DFT results

## NiPS3, freestanding sheet
PET-OMAD-S (machine-learned potential) results
remark: without LO-TO splitting
highest phonon wavenumber at q = 0 (without LO–TO splitting): 529 cm^-1

## Ga4Al2SbAs5 (space group P3m1)
PBE0 results
theoretical energy band gap: 1.23 eV

## WMo3S5Se3 (space group Cm, monoclinic), +2.4% biaxial strain in the (100) plane
GFN1-xTB (tight binding) results
hole effective mass (harmonic mean over directions): 1.253 m₀

## wurtzite AlN (space group P6_3mc, hexagonal)
DFT-PBE results
⟨ε∞⟩: 4.509
long-wavelength refractive index n∞ averaged over polarisation directions: 2.123
birefringence Δn (ne − no): 0.054
expt.: electronic permittivity = 4.6, refractive index = 2.15 (infrared)

## spinel CdCr2S4 (space group Fd-3m), +0.5% biaxial strain in the (001) plane
DFT-PBE results
mean atomic volume: 19.7 Å^3/atom
expt.: unstrained CdCr2S4 (Fd-3m): volume = 19.05 Å³/atom (diffraction)

## titanium tantalum niobium carbide TiTaNbC3 (space group I4mm, tetragonal), -0.8% biaxial strain in the (001) plane
CHGNet 0.3.0 (machine-learned potential) results
strain energy Es: 1.774 meV per atom
average in-plane normal stress (+ tensile, − compressive): -3.123 GPa

## zirconium titanium tin selenide ZrTiSnSe6, freestanding sheet, +2.4% biaxial strain in its plane
DFT-PBE results
EA: 5.44 eV

## hafnium vanadium sulfide HfVS4, freestanding sheet
DFT-PBEsol results
density of states within about 0.2 eV of the Fermi energy: 0.492 states/eV per atom
spin polarization around the Fermi energy: 91.98 %
maximum site-projected spin moment: 1.001 Bohr magnetons

## stannite Cu2ZnGeS4 (space group I-42m), on the lattice of Cu2ZnSnS4
DFT-PBEsol results
shear modulus (VRH average): 35.45 GPa
VRH Young's modulus: 89.28 GPa
elastic modulus C11: 92.26 GPa
elastic modulus C12: 46.41 GPa
elastic modulus C13: 46.75 GPa

## lithium bromide LiBr (space group I4/mmm, tetragonal)
DFT (LDA) results
theoretical minimum direct band gap: 4.541 eV
expt.: LiBr (NaCl structure, Fm-3m): band gap = 7.6 eV

## aluminum indium nitride AlIn3N4 (space group Pm-3m, cubic)
DFT-r2SCAN results
bulk modulus K: 201 GPa

## elpasolite Cs2LiYCl6, -1.6% uniaxial strain along [001]
DFT-PBE results
softest optical mode frequency at q = 0 (negative if unstable): 39.30 cm^-1
⟨ε∞⟩: 2.883
long-wavelength refractive index n∞ averaged over polarisation directions: 1.698
birefringence Δn (ne − no): 0.000
expt.: unstrained Cs2LiYCl6 (Fm-3m): refractive index = 1.81 (at 305 nm)